Computed values

## orthorhombic tungsten ditelluride, ultrathin sheet, 1-layer
r²SCAN results
remark: doubtful
electron work function: 4.44 eV
experimental value: WTe2 (Pmn21): work function 4.9 eV ((001) face, laser ARPES)

## BiTeI in P63mc, sheet, 4 layers
r2SCAN+D3(BJ) results
electron effective mass m*: 0.33 mₑ